First-principles data

MACE-MPA-0+D3(BJ) (machine-learned potential) run on Cu2InScO4 (space group P-3m1, trigonal) finished: volume per atom = 13.4 Å³ per atom
EAM (force field) run on W2AuAl5 (space group P4/mmm, tetragonal), +1.5% biaxial strain in the (001) plane finished: volume per atom = 17.1 Å³ per atom
MACE-MPA-0 (machine-learned potential) run on Ge2COS (space group Cc, monoclinic), -0.75% biaxial strain in the (001) plane finished: volume per atom = 17.5 Å³ per atom
PBE run on Nb5Ga13 (space group Cmmm, orthorhombic), -2% uniaxial strain along [001] finished: volume per atom = 16.2 Å³ per atom; vs measured: unstrained Nb5Ga13 (Cmmm): volume = 15.99 Å³/atom (diffraction)